Compound	Space group	Case	Method	Result	experiment
monoclinic Cd2Zr3O8	C2/m	under biaxial strain of +0.5% in the (010) plane	DFT-HSE06	lattice parameter a 10.75 Å; b 6.418 Å; c-axis lattice parameter 5.556 Å; mass per unit volume 5.582 g cm⁻³; average nearest-neighbor distance 2.100 Å; shortest O–X distance (X in the first shell) 2.049 Å	-
Sn4SiCGe4	P1	at 2 GPa	DFT-r2SCAN	lattice parameter a 5.735 Å; b 6.927 Å; c-axis lattice parameter 7.003 Å; mass per unit volume 5.744 g cm⁻³; average nearest-neighbor distance 2.287 Å; shortest C–X distance (X in the first shell) 1.887 Å	-
triclinic C6H8O4	P1	under biaxial strain of +3.6% in the (010) plane	HSE06+D3	lattice parameter a 4.597 Å; b 4.448 Å; c-axis lattice parameter 8.410 Å; mass per unit volume 1.474 g cm⁻³; average nearest-neighbor distance 1.093 Å; shortest O–X distance (X in the first shell) 0.973 Å	C6H8O4 (P1): a = 4.558, b = 4.747, c = 8.15 Å (293 K, X-ray diffraction, on the paper's own axes)
orthorhombic PbSnSe2	Amm2	-	r2SCAN+rVV10	lattice parameter a 4.325 Å; b 4.271 Å; c-axis lattice parameter 11.91 Å; mass per unit volume 7.306 g cm⁻³; average nearest-neighbor distance 2.765 Å; shortest Pb–X distance (X in the first shell) 2.867 Å	-
tetragonal CeNiSi	I4_1md	-	DFT-PBEsol	lattice parameter a 3.955 Å; c-axis lattice parameter 13.94 Å; mass per unit volume 6.913 g cm⁻³; average nearest-neighbor distance 2.537 Å	-
chalcopyrite AgAlSe2	-	under biaxial strain of -1% in the (001) plane	DFT-HSE06	lattice parameter a 5.947 Å; c-axis lattice parameter 11.12 Å; mass per unit volume 4.944 g cm⁻³; average nearest-neighbor distance 2.461 Å; shortest Ag–X distance (X in the first shell) 2.661 Å; maximum distance from Ag to its first-shell neighbors 2.661 Å	unstrained AgAlSe2 (chalcopyrite, I-42d): a = 5.95, c = 10.75 Å, density = 5.07 g/cm³ (X-ray)
monoclinic Co3Fe2RuO8	Cm	-	PBE+U	lattice parameter a 10.37 Å; b 6.003 Å; c-axis lattice parameter 6.012 Å; interaxial angle β in the conventional cell 124.3 deg	-
monoclinic Hf3TiS2Se6	C2/m	-	r2SCAN+D3(BJ)	lattice parameter a 13.78 Å; b 3.667 Å; c-axis lattice parameter 12.70 Å; mass per unit volume 6.546 g cm⁻³; average nearest-neighbor distance 2.572 Å; interaxial angle β in the conventional cell 117.6 deg	-
monoclinic CuNCO	P2_1/m	under biaxial strain of +0.75% in the (001) plane	HSE06+D3	lattice parameter a 3.540 Å; b 5.728 Å; c-axis lattice parameter 5.780 Å; mass per unit volume 2.996 g cm⁻³; average nearest-neighbor distance 1.357 Å; shortest O–X distance (X in the first shell) 1.179 Å	-
β-SnS	Cmcm	-	r2SCAN+rVV10	lattice parameter a 4.066 Å; b 11.56 Å; c-axis lattice parameter 4.066 Å; mass per unit volume 5.238 g cm⁻³; average nearest-neighbor distance 2.575 Å; shortest Sn–X distance (X in the first shell) 2.575 Å	SnS (orthorhombic, Pnma): density = 5.2 g/cm³
monoclinic CdN3	P2_1/c	at 8 GPa	HSE06+D3	lattice parameter a 3.180 Å; b 11.57 Å; c-axis lattice parameter 5.983 Å; mass per unit volume 4.949 g cm⁻³; average nearest-neighbor distance 1.439 Å; shortest Cd–X distance (X in the first shell) 2.278 Å	-
trigonal Au7Cu2	P-31m	-	DFT-r2SCAN	lattice parameter a 4.985 Å; c-axis lattice parameter 6.849 Å; mass per unit volume 16.96 g cm⁻³; average nearest-neighbor distance 2.746 Å	-
monoclinic Cd3Zn3S2Se4	Pm	under biaxial strain of +0.8% in the (001) plane	DFT-r2SCAN	lattice parameter a 7.165 Å; b 4.124 Å; c-axis lattice parameter 10.07 Å; mass per unit volume 5.098 g cm⁻³; average nearest-neighbor distance 2.464 Å; shortest Cd–X distance (X in the first shell) 2.545 Å	-
tetragonal CS2	P4_2/mnm	under biaxial strain of +0.75% in the (001) plane	HSE06+D3	lattice parameter a 5.481 Å; c-axis lattice parameter 6.232 Å; mass per unit volume 1.351 g cm⁻³; average nearest-neighbor distance 1.542 Å; shortest C–X distance (X in the first shell) 1.542 Å; maximum distance from C to its first-shell neighbors 1.542 Å	unstrained CS2 (Cmce): density = 1.554 g/cm³
tetragonal Cd2InVAs4	I-4	-	DFT-r2SCAN	lattice parameter a 6.030 Å; c-axis lattice parameter 11.58 Å; mass per unit volume 5.443 g cm⁻³; average nearest-neighbor distance 2.468 Å; shortest Cd–X distance (X in the first shell) 2.659 Å; maximum distance from Cd to its first-shell neighbors 2.682 Å	-
trigonal TaNbS4	P-3m1	-	r2SCAN+D3(BJ)	lattice parameter a 3.326 Å; c-axis lattice parameter 24.05 Å; mass per unit volume 5.796 g cm⁻³; average nearest-neighbor distance 2.469 Å; shortest Ta–X distance (X in the first shell) 2.467 Å; maximum distance from Ta to its first-shell neighbors 2.468 Å	-
tetragonal ScZrBi	P4/nmm	-	DFT-PBEsol	lattice parameter a 4.225 Å; c-axis lattice parameter 7.935 Å; mass per unit volume 8.094 g cm⁻³; average nearest-neighbor distance 2.980 Å	-
orthorhombic PbHgTe2	Amm2	at 4 GPa	r2SCAN+rVV10	lattice parameter a 4.509 Å; b 4.125 Å; c-axis lattice parameter 12.35 Å; mass per unit volume 9.582 g cm⁻³; average nearest-neighbor distance 2.986 Å; Te-site bond distance averaged over the first neighbor shell 3.243 Å	-
monoclinic PdCu3Au	Cm	at 12 GPa	DFT-r2SCAN	lattice parameter a 8.073 Å; b 3.756 Å; c-axis lattice parameter 5.701 Å; mass per unit volume 12.93 g cm⁻³; average nearest-neighbor distance 2.541 Å; shortest Au–X distance (X in the first shell) 2.556 Å	-
tetragonal Rb3OsS4	I4/mmm	-	DFT-r2SCAN	lattice parameter a 7.909 Å; c-axis lattice parameter 7.609 Å; mass per unit volume 4.011 g cm⁻³; average nearest-neighbor distance 2.685 Å	-
monoclinic SnGe5SeTe5	Pm	-	DFT-r2SCAN	lattice parameter a 7.770 Å; b 4.193 Å; c-axis lattice parameter 10.38 Å; mass per unit volume 5.897 g cm⁻³; average nearest-neighbor distance 2.791 Å; interaxial angle β in the conventional cell 92.80 deg	-
GaAl2P3	Cc	-1% uniaxial strain along [100]	DFT-HSE06	lattice parameter a 6.630 Å; b 11.64 Å; c-axis lattice parameter 6.691 Å; mass per unit volume 2.949 g cm⁻³; average nearest-neighbor distance 2.358 Å; shortest Al–X distance (X in the first shell) 2.357 Å	-
tetragonal InGaBi2	I-42d	under biaxial strain of +3.6% in the (001) plane	DFT-r2SCAN	lattice parameter a 6.800 Å; c-axis lattice parameter 12.53 Å; mass per unit volume 6.907 g cm⁻³; average nearest-neighbor distance 2.829 Å; shortest Ga–X distance (X in the first shell) 2.786 Å; maximum distance from Ga to its first-shell neighbors 2.786 Å	-
trigonal Mg3Zn3S2Se4	P3m1	at 1 GPa	DFT-HSE06	lattice parameter a 4.029 Å; c-axis lattice parameter 19.70 Å; mass per unit volume 3.891 g cm⁻³; average nearest-neighbor distance 2.438 Å; shortest S–X distance (X in the first shell) 2.341 Å; maximum distance from S to its first-shell neighbors 2.445 Å	-
trirutile CuTa2O6	-	-	DFT-r2SCAN	lattice parameter a 4.774 Å; c-axis lattice parameter 9.037 Å; mass per unit volume 8.409 g cm⁻³; average nearest-neighbor distance 1.989 Å	-
Nb4V2Mo3	P-3m1	-2% biaxial strain in the (0001) plane	DFT-r2SCAN	lattice parameter a 4.437 Å; c-axis lattice parameter 8.443 Å; mass per unit volume 8.783 g cm⁻³; average nearest-neighbor distance 2.711 Å; shortest Nb–X distance (X in the first shell) 2.700 Å; maximum distance from Nb to its first-shell neighbors 2.874 Å	-
orthorhombic Rh2CuNiAl2	Fmm2	-	DFT-r2SCAN	lattice parameter a 5.486 Å; b 8.601 Å; c-axis lattice parameter 7.786 Å; mass per unit volume 6.907 g cm⁻³; average nearest-neighbor distance 2.454 Å	-
orthorhombic AgPS	Pnma	-	DFT-HSE06	lattice parameter a 12.01 Å; b 3.537 Å; c-axis lattice parameter 5.912 Å; mass per unit volume 4.520 g cm⁻³; average nearest-neighbor distance 2.186 Å; shortest P–X distance (X in the first shell) 2.058 Å	-
monoclinic Ag4HgGe2S7	Cc	-	DFT-r2SCAN	lattice parameter a 17.63 Å; b 6.808 Å; c-axis lattice parameter 10.58 Å; mass per unit volume 5.248 g cm⁻³; average nearest-neighbor distance 2.322 Å; interaxial angle β in the conventional cell 92.78 deg	a = 17.455, b = 6.809, c = 10.534 Å (on the paper's own axes), density = 5.321 g/cm³ (monoclinic, calculated from X-ray cell)
MoW3S8	Imm2	-1.5% uniaxial strain along [100]	r2SCAN+D3(BJ)	lattice parameter a 3.122 Å; b 24.80 Å; c-axis lattice parameter 5.509 Å; mass per unit volume 7.039 g cm⁻³; average nearest-neighbor distance 2.396 Å; shortest W–X distance (X in the first shell) 2.395 Å	-
Cu6TaVTe8	P-4m2	-	DFT-HSE06	lattice parameter a 8.474 Å; c-axis lattice parameter 5.990 Å; mass per unit volume 6.308 g cm⁻³; average nearest-neighbor distance 2.576 Å; shortest Ta–X distance (X in the first shell) 2.639 Å; maximum distance from Ta to its first-shell neighbors 2.995 Å	-
orthorhombic MgPd3	Pmmn	-	DFT-r2SCAN	lattice parameter a 4.541 Å; b 5.638 Å; c-axis lattice parameter 4.779 Å; mass per unit volume 9.326 g cm⁻³; average nearest-neighbor distance 2.760 Å; shortest Pd–X distance (X in the first shell) 2.757 Å	-